We ran HSE06 on a (010)-oriented surface of UReB$_4$ (Cmmm) (13.9 Å slab) and found that its work function is 3.11 eV.
We ran PET-OMat-S+D3(BJ) (machine-learned potential) on Cu substituting for Li (site 1 of 2) in Li3HTeO4 (P21/m) (1 in 12) and found that its substitution energy is 3.44 eV.
When undoped TaNO (P21/c) is measured, the band gap is 2.5 eV (approximate value). When Ge$_{Ta}$ in beta-TaNO (1/8 substitution) is calculated with HSE06 (remark: doubtful), the calculated widest gap near the Fermi level is 1.796 eV.
We ran LDA on a (11$\bar{2}$0)-oriented surface of BaCuSi (P$\bar{6}$m2) (10.3 Å slab) and found that its work function is 3.06 eV.
We ran r2SCAN+D3(BJ) on a 2D sheet of NbMo$_3$S$_8$ (Cm) (thickness 1 layer) and found that its energy of formation is -1.03 eV per atom.
When ScTi2Ru3 (P4/mmm) is calculated with r2SCAN+SOC, the calculated band gap is 0.00 eV.
We ran r2SCAN+rVV10 on a (100)-oriented surface of MnPt$_7$Si$_2$ (I4/mmm) (3.9 Å slab) (remark: not the ground state) and found that its work function is 5.18 eV.
When Zn$_{Ni}$ in Ti$_4$NiCu (P4/mmm) (1/4 substitution) is calculated with LDA (remark: doubtful: it includes the strain energy of another functional's geometry), the substitution energy is 0.63 eV.
When a neutral Rh vacancy (14-fold site) in Ti3Rh4Au (R-3m) (32-atom cell, from the pure elements) is calculated with PET-OMAD-S (machine-learned potential), the defect formation energy is 2.25 eV.
When CrCoNi$_2$ (P4/mmm) is calculated with PET-OMat-S (machine-learned potential), the shear modulus (Hill average) is 110.4 GPa, the Young's modulus (Hill average) is 278.2 GPa, the elastic constant C11 is 293.4 GPa, the elastic constant C12 is 153.2 GPa, the elastic constant C13 is 140.9 GPa and the elastic constant C33 is 284.8 GPa.
We ran r2SCAN on a (010)-oriented surface of Sc$_2$Te$_3$ (Immm) (11.5 Å slab) and found that its calculated band gap is 0.92 eV.
As measured, VRu (Pm-3m) has a volume of 13.37 Å³/atom (diffraction). We ran r2SCAN+SOC on B2 VRu and found that its volume is 13.3 Å³ per atom.